At the optB86b-vdW level, KV2O4(IO3)3 [#46] shows a cell volume per atom of 14.7 Å^3/atom. Measurements on it find a volume of 15.30 Å³/atom (293 K, diffraction).
At the BLYP level, hexagonal VSi2 shows a cell volume per atom of 13.4 Å^3/atom. In experiments on it, the volume is 12.82 Å³/atom (diffraction).